Simulation summary

Crystal  Space group  System  lab value  Theory  Remark  Result
BaPt2S3  #92  -  -  DFT (LDA)  doubtful: it includes the strain energy of another functional's geometry  E_f -1.10 eV per atom
rock-salt ScSb  Fm-3m  -  -  DFT (PBEsol)  -  elastic constant C44 23.20 GPa
CaMgAsI  #25  (001) plane strained biaxially by +0.5%  -  DFT (PBEsol)  -  a-axis lattice constant 4.521 Å; length of lattice vector b 4.737 Å; unit-cell parameter c 6.701 Å; mass per unit volume 3.080 g/cm3; average nearest-neighbor distance 2.724 Å; shortest I–neighbor distance in the first coordination shell 3.061 Å
Na3CrF7  #8  -  -  DFT (r2SCAN)  -  total magnetic moment per atom 0.18 μ_B/atom
rhombohedral Cr2Se3  #148  -  ordered moment = 2.6 μB (for Cr, 6.5 K, quoted from the magnetic structure study of Adachi et al.)  DFT (PBE)  -  maximum local spin moment 2.886 Bohr magnetons
HgZnAsI  #156  -  -  PET-MAD-S 1.6+D3(BJ) (machine-learned potential)  -  atomic volume 28.9 Å³/atom
ScBN2  #156  -  -  SevenNet-l3i5 (machine-learned potential)  -  atomic volume 10.1 Å³/atom
InSbSeTe2  -  nanosheet, constrained to the BiSbSeTe2 lattice  -  DFT (LDA)  -  calculated bandgap 0.52 eV
Ag2ClF  #123  -  -  DFT (LDA)  -  atomic volume 16.5 Å³/atom
L12 MnNi3  Pm-3m  -  saturation moment per atom = 1.02 μB (Cu3Au type (L1_2))  RPBE  -  total magnetic moment per atom 1.19 μ_B/atom
TiNbN2  #187  under uniaxial strain of +1% in the [0001] direction  -  PET-OMAD-S (machine-learned potential)  -  total energy per atom referenced to zero strain 1.362 meV atom⁻¹; uniaxial tensile stress (negative in compression) 4.514 GPa
Bi4SSe5  -  sheet  -  HSE06@PBE  -  ionization energy 6.20 eV
ZrOS  P213  -  a = 5.701 Å (single crystal, 295 K, single-crystal X-ray diffraction), density = 4.87 g/cm³ (cubic)  DFT (PBE)  -  a-axis lattice constant 5.745 Å; mass per unit volume 4.879 g/cm3; average nearest-neighbor distance 2.261 Å
SnGeSi4N8  #6  (001) plane strained biaxially by -2%  -  GFN1-xTB (tight binding)  doubtful  directional harmonic mean hole mass ⟨1/mh*⟩⁻¹ 2.581 m_0
CuAu-ordered In0.5Ga0.5Sb  -  [110], [001] shear strain component = +5.4%  -  DFT (PBE)  -  total energy per atom referenced to zero strain 8.874 meV atom⁻¹; shear component of the stress tensor 1.582 GPa
Ta2Se5  #65  -  -  WC  doubtful: it includes the strain energy of another functional's geometry  E_f -0.37 eV per atom